In the lab, TiMn2 (P63/mmc) shows a formation enthalpy of -87 kJ/mol, or -0.3 eV per atom (give or take 0.023, at 298 K, by drop calorimetry). When TiMn2 [P6_3/mmc, #194] is calculated with PBEsol, the ΔHf is -0.27 eV atom⁻¹.

Experimentally, V5Si3 (I4/mcm) has a volume of 13.21 Å³/atom (diffraction). When V5Si3 [I4/mcm] is calculated with r²SCAN, the atomic volume is 12.8 A^3/atom.